compound & symmetry & case & functional & remark & result & lab value \\
\hline
orthorhombic MgIn2GeN4 & #25 & on the lattice of MgIn2SnN4 & DFT-LDA & - & DOS within ~0.2 eV of EF 0.092 states/eV per atom & - \\
tetragonal RbNa2TcO4 & #82 & - & DFT (r2SCAN) & - & atomic volume 16.8 Å³/atom & - \\
rhombohedral KTlBr2 & #166 & - & DFT (PBEsol) & - & bulk modulus B0 18 GPa & - \\
K4Sn4As2BiSb & I4mm & - & PET-MAD-S 1.6 (machine-learned potential) & - & formation energy per atom -0.29 eV per atom & - \\
CrCo2Ge & P4/mmm & -1.6% biaxial strain in the (110) plane & DFT (PBEsol) & - & net magnetization 1.00 μ_B/atom & - \\
rhombohedral Ga2Al5As7 & #160 & - & DFT (r2SCAN) & doubtful & electron effective mass m* 0.34 m_e & - \\
trigonal ordered Sn0.125Ge0.8125Si0.0625 & #156 & - & GFN1-xTB (tight binding) & - & atomic volume 25.1 Å³/atom & - \\
Co2Pt2Ni3Al7 & P4/mmm & -1% biaxial strain in the (001) plane & SevenNet-0 (machine-learned potential) & - & strain energy Es 0.675 meV per atom; average in-plane stress (σxx + σyy)/2 (tensile > 0) -0.867 GPa & - \\
TiReAs2 & Pmc21 & - & MS-B86bl & - & calculated band gap 0.00 eV & - \\
CdHg2ZnS4 & P3m1 & - & hybrid DFT (HSE06) & - & atomic volume 24.4 Å³/atom & - \\
trigonal SrPbH2O2ClBr & #156 & +1.6% uniaxial strain along [11-20], other dimensions held & DFT (PBEsol) & - & electron effective mass m* 0.47 m_e & - \\
tetragonal Sn2TiPbO6 & #99 & - & hybrid DFT (HSE06) & - & calculated band gap 1.55 eV & - \\
2H-BaNiO3 & - & -2% biaxial strain in the (0001) plane & hybrid DFT (HSE06) & - & out-of-plane strain normal to (0001) 0.527 % & - \\
TaRuW2Mo2 & I4/mmm & on the lattice of TaTiW2Mo2 & hybrid DFT (HSE06) & - & calculated band gap 0.00 eV & - \\
tetragonal UPb & #123 & - & PBEsol+SOC & - & net magnetization 1.31 μ_B/atom & - \\
monoclinic ordered Sn0.5Ge0.5 & #12 & -3.6% biaxial strain in the (010) plane, other dimensions held & DFT (PBEsol) & - & calculated band gap 0.00 eV & - \\
monoclinic VPtTe4 & #10 & - & r2SCAN+rVV10 & - & DOS within ~0.2 eV of EF 0.438 states/eV per atom; spin polarization near EF 22.97 %; maximum local spin moment 1.868 μ_B & - \\
monoclinic Pb3Ti2SnO9 & #8 & -3% uniaxial strain along [001] & DFT (PBEsol) & - & electron effective mass m* 1.27 m_e & - \\
MgAl & C2/m & - & DFT (r2SCAN) & - & DOS within ~0.2 eV of EF 0.385 states/eV per atom & - \\
triclinic LiCd2GaSe3S & #1 & - & DFT (r2SCAN) & - & formation energy per atom -0.90 eV per atom & - \\
orthorhombic Ba2ScTaO6 & #25 & - & MS2 & - & calculated smallest valence-to-conduction band gap at the same k-point 1.766 eV & Ba2ScTaO6 (Fm-3m): band gap 4.66 eV (powder, diffuse reflectance) \\
trigonal PbCd2SeTe2 & #156 & at 1 GPa & SCAN+rVV10 & - & reciprocal of the direction-averaged inverse hole effective mass 0.322 m_e & - \\
orthorhombic AuInS2 & #33 & - & DFT (r2SCAN) & - & formation energy per atom -0.46 eV per atom & - \\
triclinic Ag2Mo2O7 & #2 & +2% biaxial strain in the (100) plane & DFT (PBEsol) & doubtful & reciprocal of the direction-averaged inverse hole effective mass 2.251 m_e & - \\
MgVO3 & Cmcm & - & DFT (PBEsol) & doubtful & electron effective mass m* 2.15 m_e & - \\
trigonal NbWMn4 & #164 & +2% biaxial strain in the (0001) plane & DFT (r2SCAN) & - & strain energy Es 13.99 meV per atom; average in-plane stress (σxx + σyy)/2 (tensile > 0) 8.975 GPa & - \\
kesterite-type Cu2ZnSnS4 & - & -3.6% uniaxial strain along [110] & hybrid DFT (HSE06) & - & calculated band gap 1.45 eV & - \\
rhombohedral Sc4RhAu2Ga & #166 & - & hybrid DFT (HSE06) & - & atomic volume 18.7 Å³/atom & - \\
triclinic C6H8In2O4 & #2 & - & r2SCAN+D3(BJ) & - & reciprocal of the direction-averaged inverse hole effective mass 1.542 m_e; Hill-averaged shear modulus GH 8.11 GPa; E_Hill 21.97 GPa; νH 0.355 & - \\
monoclinic Lu2AlNbO7 & #8 & - & DFT (r2SCAN) & doubtful & electron effective mass m* 2.74 m_e & - \\
trigonal Nb10Pb7 & #162 & -2.4% biaxial strain in the (0001) plane & HISS & - & atomic volume 20.2 Å³/atom & - \\
monoclinic AuSnBi & #5 & - & DFT (PBEsol) & - & formation energy per atom -0.02 eV per atom & - \\